DFT results

With PBEsol, we obtain for Ta2WMo2 intermetallic (No. 12) (remark: doubtful: it includes the strain energy of another functional's geometry) a formation enthalpy of -0.10 eV per atom. Calculations on Mg2SnO2Se2 (No. 8) with PBEsol (remark: doubtful: the gap is so narrow that the bands may be inverted) yield a hole conductivity effective mass (directional harmonic mean) of 0.534 m₀. Calculations on a neutral Se vacancy (site 2 of 5) in hafnium zirconium selenide HfZr4Se10 (No. 166) (supercell size: 45 atoms) with GFN1-xTB (tight binding) yield a density of states within about 0.4 eV of the Fermi energy of 1.039 states/eV per atom. Calculations on Ni substituting for Co (site 2 of 4) in Ti2NbCo8Al (Pmm2) (1 in 16) with PBEsol yield a unit-cell parameter a of 4.630 Å, a b-axis lattice constant of 4.637 Å, a c of 6.567 Å, an average nearest-neighbor distance at the 6-coordinate dopant site of 2.328 Å and a relative change in mean atomic volume of 0.199 %. With PBE, we obtain for the manganese nickel arsenide MnNiAs (No. 216) a magnetic moment of 1.33 μB per atom. With PBE, we obtain for a sheet of Ge4S2SeTe (Pm) (1 layer) (remark: doubtful) an E_vac − E_VBM of 4.13 eV. With PBEsol, we obtain for the (110) facet of AgNiCuAl intermetallic (No. 99) (thickness t = 4.1 Å) a ⟨dNN⟩ of 2.459 Å, a geometric slab thickness excluding atomic radii of 2.491 Å and a shortest interatomic contact of 2.369 Å. With HSEsol, we obtain for the (100) facet of zirconium titanate (No. 119) (thickness t = 7.8 Å) an E_vac − E_VBM of 7.93 eV. With revPBE, we obtain for Pt9GaSn2 intermetallic (No. 164) a density of states within about 0.4 eV of the Fermi energy of 0.387 states/eV per atom. Calculations on HfSnSi2O8 (No. 2) with MACE-MPA-0 (machine-learned potential) yield a S-wave velocity of the polycrystalline material of 4.372 km s⁻¹ and a Debye temperature ΘD from the average sound velocity of 669.2 K. With PBEsol, we obtain for Bi substituting for Sb in Ag3Pb3AuSb (Pmm2) (1 in 4) a density of states within about 0.4 eV of the Fermi energy of 0.407 states/eV per atom. Calculations on Cd2Sb2Te5 (No. 164) with PBEsol+D3(BJ) yield a computed gap between the highest occupied and lowest unoccupied levels of 0.000 eV. Calculations on the (110) facet of TiGeSi (No. 22) (thickness t = 4.2 Å) with optB86b-vdW (remark: doubtful: it includes the strain energy of another functional's geometry) yield a specific surface energy of 1.93 J/m2. Calculations on a neutral S vacancy (site 2 of 5) in W2MoS5Te (No. 8) (27-site supercell, all Δμ = 0 relative to the elemental phases) with PET-OMat-S+D3(BJ) (machine-learned potential) yield a formation enthalpy of 3.40 eV. With HSE03, we obtain for a 2D slab of monoclinic chromium(III) chloride (thickness 1 layer) a computed band gap Eg of 3.74 eV. When CrCl3 (C2/m) is measured, the band gap is 2.68 eV (film, 1 layer, 4.3 K, scanning tunnelling spectroscopy). With PET-OMat-S (machine-learned potential), we obtain for a Fe-for-Al substitution (next to 8 Al and 4 Ta) in TaNbAl6 intermetallic (No. 123) (1/24 substitution) a ΔE_sub of 1.09 eV. Calculations on the (111) facet of carbon (No. 227) (slab thickness 6.2 Å, H-passivated) with r2SCAN yield a computed direct gap Eg,dir of 3.333 eV. When bulk C (diamond, Fd-3m) is measured, the smallest direct gap is 7.02 eV (single crystal, 295 K, type IIb, optical). Calculations on the (11-20) facet of Si2CGe (No. 160) (thickness t = 5.3 Å) with revPBE+D3(BJ) (remark: doubtful: it includes the strain energy of another functional's geometry) yield a specific surface energy of 1.60 J/m2. With PBE, we obtain for Ge substituting for Al in Al2SbAs (P-4m2) (1 in 16) (remark: doubtful: it includes the strain energy of another functional's geometry) a ΔE_sub of 1.32 eV. Calculations on YTaW4 (F-43m) with PBEsol yield a cell volume per atom of 18.2 Å³/atom. Calculations on a neutral Si vacancy in GeSiO4 (Cmmm) (24-atom cell, from the pure elements) with MACE-MPA-0 (machine-learned potential) yield a formation enthalpy of 13.44 eV. With r2SCAN, we obtain for GaAlAsP (No. 24) a modulus of rigidity (Hill average) of 50.18 GPa, an E_VRH of 124.9 GPa, a ΔE_mix vs. P-4m2 GaAlAs2 and P-4m2 GaAlP2 of 3.464 meV per atom, a Poisson's ratio (Voigt–Reuss–Hill average) of 0.244, a theoretical Vickers hardness (Hv, empirical model) of 7.577 GPa and a longitudinal wave speed cL in a polycrystal of 6.168 km s⁻¹. With PBEsol, we obtain for cobalt (No. 225) a cell volume per atom of 10.4 Å³/atom. When it is measured, the volume is 11.13 Å³/atom (diffraction). With r2SCAN, we obtain for CsRbTi4C2P2 (No. 107) a cell volume per atom of 24.0 Å³/atom.